Computed values

Al2MgSiO6 in P-3m1, biaxially strained by -1.5% in the (0001) plane; r2SCAN0; calculated smallest direct gap: 4.856 eV
PbTaSe2 in P-6m2; r²SCAN; near-Fermi-level density of states (DOS, window half-width ≈ 0.2 eV): 0.406 states/eV per atom; avg. Fermi velocity vF: 5.362 10⁵ m/s
ordered Si0.5Sn0.5 in Cm; PBEsol; cell volume per atom: 27 Å3/atom
ordered MgS0.625Se0.375 in P3m1; PBEsol; calculated density: 2.574 g/cm3; mean nearest-neighbour distance: 2.472 Å; unit-cell parameter a: 4.077 Å; c-axis length: 26.51 Å; ⟨dNN⟩ (Mg site, 4-fold coordination): 2.494 Å
LN (LiNbO3) in P4mm; PBE; cell volume per atom: 13 Å3/atom; vs experimental value: LiNbO3 (R3c): volume 10.61 Å³/atom (293 K, diffraction)
sodium bromide (NaBr) in Pm-3m, fixed NaCl cell; PBE; mean nearest-neighbour distance: 3.035 Å; ⟨dNN⟩ (Br site, 8-fold coordination): 3.035 Å
PdCd3 in Pm-3m; PBEsol; elastic stiffness constant C44: 47.57 GPa; Poisson's ratio νH in the Hill approximation: 0.369; polycrystalline longitudinal sound velocity: 3.733 km/s; transverse elastic wave velocity in the polycrystal: 1.700 km/s; ΘD (elastic): 217.7 K
ordered Ta0.5Nb0.5S1.5Se0.5 in P3m1, biaxially strained by +1.6% in the (0001) plane; optB88-vdW; near-Fermi-level density of states (DOS, window half-width ≈ 0.2 eV): 0.876 states/eV per atom
InAlSb2 in P-4m2, -2.25% biaxial strain in the (001) plane; PET-MAD-S 1.6 (machine-learned potential) (remark: without LO-TO splitting); highest Γ-point phonon frequency: 318 cm-1
InSc2N3 in P-3m1, under +3.6% shear between [0001] and [1-100]; PBEsol; direction-averaged hole mass mh (harmonic mean): 0.413 m_0
Ta3ZrSi4 in Pmm2; MACE-MPA-0 (machine-learned potential) (remark: doubtful: it relaxed to a cell whose proportions differ from the given one's by over 8%); cell volume per atom: 16 Å3/atom
Ni3PdSi8 in Cmmm; LDA; calculated electronic band gap: 0.0 eV
Al3SbAs2 in P3m1; SevenNet-0 (machine-learned potential); elastic stiffness constant C44: 21.58 GPa; Poisson's ratio νH in the Hill approximation: 0.319; HV (empirical estimate): 3.654 GPa; polycrystalline longitudinal sound velocity: 4.877 km/s; transverse elastic wave velocity in the polycrystal: 2.517 km/s; ΘD (elastic): 284.9 K
cubic barium titanium oxide in Pm-3m, biaxially strained by +2.4% in the (001) plane; B3LYP; calculated smallest direct gap: 3.329 eV; vs experimental value: unstrained BaTiO3 (Pm-3m): band gap 3.41 eV (thermal gap from high-temperature equilibrium conductivity (above 600 C), conductivity minimum vs PO2)
tungsten mononitride (WN) in P63/mmc; PBEsol; cell volume per atom: 10 Å3/atom; vs experimental value: WN (P-6m2): volume 10.23 Å³/atom (diffraction)
ordered GaP0.75As0.25 in Amm2; PBE+D3; direction-averaged hole mass mh (harmonic mean): 0.172 m_0
WSeTe in P-6m2, biaxially strained by -0.75% in the (0001) plane; MACE-MPA-0+D3(BJ) (machine-learned potential); total energy per atom referenced to zero strain: 1.315 meV/atom; mean in-plane stress (negative in compression): -1.242 GPa
BiAgO2 in P4mm, at a pressure of 3 GPa; r²SCAN; calculated smallest direct gap: 0.925 eV
ordered BaZr0.5Ti0.5O3 in Fm-3m, uniaxial strain ε = -1.5% along [110]; WC (remark: doubtful); direction-averaged hole mass mh (harmonic mean): 1.195 m_0
NiPdGeSi in Pm; MACE-MPA-0 (machine-learned potential); cell volume per atom: 14 Å3/atom
cubic chromium mononitride; PBEsol (remark: not the ground state); cell volume per atom: 8 Å3/atom; vs experimental value: volume 8.92 Å³/atom (diffraction)
ordered Mg0.5Zn0.5Cl2 in P-4m2, uniaxial strain ε = +2% along [110]; r2SCAN+D3(BJ) (remark: doubtful); direction-averaged hole mass mh (harmonic mean): 1.779 m_0
ordered WSe0.5Te1.5 in P3m1; PBE+D3(BJ)-ATM; calculated electronic band gap: 0.7 eV
Ga5InTe6, 2D sheet, in-plane strain: -1.2%, biaxial; r2SCAN+D3(BJ); E_vac − E_CBM: 3.4 eV